Calculations on PdNiSi2 (space group Pmm2) with GGA-PBEsol yield an electrical resistivity at 300 K of 13.1 μΩ·cm.
With B3PW91, we obtain for wurtzite InP (space group P63mc) (+1.5% uniaxial strain along [1-100]) a computed lowest direct band-gap energy E_dir of 1.557 eV. Experiment gives InP (P63mc) a band gap of 1.42 eV (nanostructure, 300 K, photoluminescence).
With SevenNet-0 (machine-learned potential), we obtain for PdPt5Sn2 (space group I4/mmm) a compression modulus of 178 GPa.
With DFT-LDA, we obtain for Zr2Nb2Pd (space group I4/mmm) a DOS within ~0.2 eV of EF of 0.939 states/eV per atom.
Calculations on CaLaPdAg (space group Amm2) with r²SCAN yield an atomic volume of 26.1 A^3/atom.
Calculations on Nb6W (space group C2/m) with HSE yield a computed band gap of 0.00 eV.
With PBE0, we obtain for PbCd5Te5S (space group R3) (remark: doubtful: it includes the strain energy of another functional's geometry) an enthalpy of mixing ΔH_mix from the R3 end members PbCd5S6 and PbCd5Te6 of 17.26 meV atom⁻¹.
Calculations on CoSiP2 (space group C2) with HSE yield a DOS within ~0.4 eV of EF of 0.339 states/eV per atom.
With GGA-PBEsol, we obtain for B19 MoRh a minimum optical phonon frequency ω_min at the Γ point (imaginary modes negative) of 82.27 cm^-1.
Calculations on Al4SbBi3 (space group P-43m) with AM05 yield an atomic volume of 31.9 A^3/atom.
With HSE, we obtain for InGa2As3 (space group C2221) a computed band gap of 0.91 eV.
With GGA-PBEsol, we obtain for Sn4S2SeTe (space group Cm) (remark: without LO-TO splitting) a top zone-centre optical mode of 191 cm^-1.